| formula | space group | system | functional | remark | calculated electronic band gap [eV] | measured |
|---|---|---|---|---|---|---|
| HgP2 | P63/mmc | (11-20) surface, 6.6 Å film | r2SCAN | - | 0.00 | - |
| MnFeAl | I4mm, #107 | - | HSE06 | - | 0.00 | - |
| YScAgCu | P4mm, #99 | - | r2SCAN+SOC | - | 0.00 | - |
| PbSnTe2 | R-3m, #166 | - | HSE06 | - | 0.69 | - |
| Ag4Ga4Se3S5 | P1, #1 | - | rev-vdW-DF2 | - | 0.85 | - |
| ScPt2Zn | I-4m2, #119 | (100) slab, film 5.7 angstroms in thickness | HSE06 | - | 0.00 | - |
| V4W | R-3m, #166 | - | HSE06 | - | 0.00 | - |
| ZrTiO4 | P21 | (001) surface, 15.3 Å film | SCAN | - | 2.84 | bulk ZrTiO4 (alloy, Pbcn): band gap 3.65 eV (diffuse reflectance at room temperature) |
| LaAuN | P4/nmm, #129 | (100) slab, film 5.5 angstroms in thickness | HSE06 | - | 0.00 | - |
| Ta3V3Si2 | R32, #155 | - | r2SCAN+SOC | - | 0.00 | - |
| Mg3Ga | Cmcm, #63 | - | PBEsol | - | 0.00 | - |
| ZrNi2Al5 | I4/mmm, #139 | - | r2SCAN+SOC | - | 0.00 | - |
| V3C | Pnma, #62 | (100) slab, film 8.2 angstroms in thickness | r2SCAN | - | 0.00 | - |
| MgCd2S3 | Cmc21, #36 | (010) slab, film 3.5 angstroms in thickness | HSE12s | - | 3.60 | - |
| GaAl3BAs5 | Imm2 | (100) surface, 7.7 Å film | HSE12s | - | 1.09 | - |
| titanium ditelluride | P63mc, #186 | - | rVV10 | - | 0.00 | TiTe2 (P-3m1): band gap 0 eV (metallic, no gap) |
| rutile stannic oxide | P42/mnm, #136 | (101) slab, film 5.3 angstroms in thickness | HSE12 | - | 2.87 | bulk SnO2 (rutile, P42/mnm): band gap 3.5 eV |
| tungsten dioxydichloride | Cc, #9 | sheet, 1L nanosheet | HSE06 | - | 3.32 | bulk WO2Cl2 (Cc): band gap 2.8 eV (UV-vis diffuse reflectance) |
| SrAgBiSe3 | P21/m, #11 | (010) slab, film 8.4 angstroms in thickness | HLE17 | - | 1.73 | - |
| SrCaCr2O8 | I-4m2 | (100) surface, 7.4 Å film | PBEsol | - | 2.61 | - |
| KLiZnO2 | C2/m, #12 | (100) slab, film 9.3 angstroms in thickness | HSE06 | - | 2.81 | - |
| Sr4IrRuO8 | Cmmm | - | HISS | doubtful | 0.76 | - |
| HfZrMn2Rh2Ge2 | P-4m2, #115 | - | HSE06 | - | 0.93 | - |
| Zr5TiZn6 | Cmmm | - | PBEsol | - | 0.00 | - |
| Rh4Pt5 | - | (110) film, ≈12-Å-thick layer, film plane {100} in the underlying cubic frame, outermost Pt exchanged for Ir | MS1 | - | 0.00 | - |
| ZnInAsTe | R3m, #160 | (11-20) slab, film 6.4 angstroms in thickness | HSE06 | - | 1.41 | - |
| BSe | R3m | sheet, 4 layers | rev-vdW-DF2 | - | 2.04 | - |
| V3W5 | P4/mmm, #123 | (110) slab, film 8.7 angstroms in thickness | HISS | - | 0.00 | - |
| CsKPdH4 | I-4m2, #119 | (100) slab, film 6.1 angstroms in thickness | HSE06 | - | 4.05 | - |
| Ti3Fe2Pd | P4/mmm, #123 | (110) slab, film 6.1 angstroms in thickness | r2SCAN | - | 0.00 | - |
| Ta6Nb | C2/m | - | HSE06 | - | 0.00 | - |
| AuSn5Sb4 | I4/mmm | - | HSE06 | - | 0.00 | - |